Bi2CdO4 (I41/amd): calculated and measured properties

Volume
- calculated, r²SCAN: 17.7 Å³/atom
- calculated, HSE: 18.15 Å³/atom
- expt.: 17.49 Å³/atom (293 K, diffraction)